Computed values

orthorhombic HfPbO₃ (Pbam), uniaxially strained by -0.5% along [010]
functional: HSE06@PBE
theoretical band gap: 3.77 eV
measured: unstrained HfPbO3 (perovskite, Pbam): band gap 3.4 eV (optical measurement)

Ge2SiN4 (Cc), +2.4% biaxial strain in the (001) plane
functional: HSE06@PBE
theoretical band gap: 3.53 eV

LaMg₂Te₃F (P-6m2), (0001) plane strained biaxially by +2.4%, remaining dimensions unchanged
functional: r2SCAN
theoretical band gap: 1.83 eV

AlScN₂ (P4/mmm)
functional: r2SCAN
theoretical band gap: 1.16 eV

GaAl₃O₆ (R3), +2% (0001) biaxial strain
functional: GW (G0W0@PBE)
theoretical band gap: 6.75 eV
measured: GaAl3O6 (alloy, R-3c): band gap 7.88 eV (film, XPS energy-loss onset)

CuNi₂Mo (Fm-3m)
functional: PBE
theoretical band gap: 0.00 eV

Ti₂CaBaO₆ (P4/mmm), ordered, space group P4/mmm, 67% unlike pairs
functional: PBE
theoretical band gap: 1.82 eV

FeAl2B6 (R-3m)
functional: optB88-vdW
theoretical band gap: 0.00 eV

Ga₄ZnCdO₈ (C2/m), -0.5% (001) biaxial strain
functional: HSE06@PBE
theoretical band gap: 2.36 eV

TaSbO₅ (I4mm)
functional: HSEsol
theoretical band gap: 3.43 eV

MoZrO₅ (I4mm), external pressure of 5 GPa
functional: HSEsol
theoretical band gap: 2.21 eV

SnC₃ (P-4m2)
functional: HSE06@PBE
theoretical band gap: 1.06 eV